| Compound | Symmetry | Case | experiment | Theory | Remark | Result |
|---|---|---|---|---|---|---|
| Cu | Fm-3m | +1.6% biaxial strain in the (001) plane, other dimensions held | - | PBE | doubtful | E_strained − E_unstrained 5.373 meV atom⁻¹ |
| ScRe2 | No. 194 | - | volume = 17.23 Å³/atom (diffraction) | r2SCAN | - | V/N 17 Å^3/atom |
| rhombohedral In2O3 | - | -2.4% (0001) biaxial strain | - | PBE | doubtful | hole effective mass mh* harmonically averaged over directions 1.295 mₑ |
| YCoCu | No. 74 | - | - | PBE | - | V/N 16 Å^3/atom |